Calculated properties

According to r2SCAN meta-GGA, a neutral missing Ga atom (12-fold site) in ScZnGa5 (No. 123) (28-atom cell, μ_i = μ_i(pure element)) has a formation energy E_f of 0.22 eV.

At the GGA-PBEsol level, Mn substituting for Fe in Ba3NbFe2O9 (P-3m1) (1 in 4) shows a near-Fermi-level density of states (DOS, window half-width ≈ 0.4 eV) of 0.146 states/eV per atom, a spin polarisation of the electronic states near the Fermi level of -52.81 %, a total magnetic moment per cell of 15 μB and a maximum local spin moment of 3.676 μB.

According to HISS, Sn3ZnO4 (Amm2) has a calculated bandgap of 1.59 eV.

At the HSEsol level, the (001) surface of CaCoF4 (I41/a) (10.9 Å film) shows an E_vac − E_CBM of 2.37 eV.

At the HSE06 hybrid DFT level, the Ag4Al5(100) surface (No. 2) (d_slab = 8.1 Å) (remark: doubtful) shows a near-Fermi-level density of states (DOS, window half-width ≈ 0.2 eV) of 0.334 states/eV per atom.

At the HSE06+D3 level, a two-dimensional (2D) nanosheet of gamma′-GaSe (2L) shows a calculated bandgap of 2.38 eV. In experiments on GaSe (P-6m2), the optical gap is 2.4 eV (film, 2 layers, photoluminescence).

According to MACE-MPA-0 (machine-learned potential), a neutral Sc vacancy (3-fold site) in Sc5Ir3 (P63/mcm) (32-atom cell, Sc-rich) has a formation energy E_f of 3.06 eV.

According to PET-OMAD-S (machine-learned potential), Pd2Au5Hg2 (No. 12) has a B_0 of 151 GPa.

According to r2SCAN meta-GGA, CuMnVO4 (No. 63) (remark: not the ground state) has a maximum local spin moment of 4.439 μB.

According to OFR2, Nb substituting for Hf in Rb2Ag2HfS4 (C222) (1 in 4) has a total magnetic moment per cell of 0.948 μB and a maximum local spin moment of 0.562 μB.

According to optB86b-vdW, SrMg5In2 (No. 71) (remark: doubtful: it includes the strain energy of another functional's geometry) has a formation energy from the elements of -0.18 eV atom⁻¹.

At the HSE06+D3(BJ) level, a neutral Se-on-S antisite (site 3 of 3) in TiPt4S3Se7 (P3m1) (45-atom cell) (remark: doubtful: the average over energy may be far from the value at the Fermi level itself, and can even change the other way) shows a near-Fermi-level density of states (DOS, window half-width ≈ 0.4 eV) of 0.120 states/eV per atom.

At the SevenNet-l3i5 (machine-learned potential) level, Zr2TaMoC4 (No. 160) shows a formation energy from the elements of -0.58 eV atom⁻¹.

At the GGA-PBEsol level, the double perovskite La2MnNiO6(010) surface (No. 14) (d_slab = 10.8 Å) shows a magnetic moment of 0.50 μB/atom.

According to GGA-PBEsol, Zn substituting for Sn in TiRhCoSn (F-43m) (1 in 8) (remark: not the ground state) has a substitutional energy of -0.02 eV.

According to HSE06 hybrid DFT, the Sr2NbO4(100) surface (No. 139) (d_slab = 8.0 Å) has a calculated bandgap of 0.00 eV.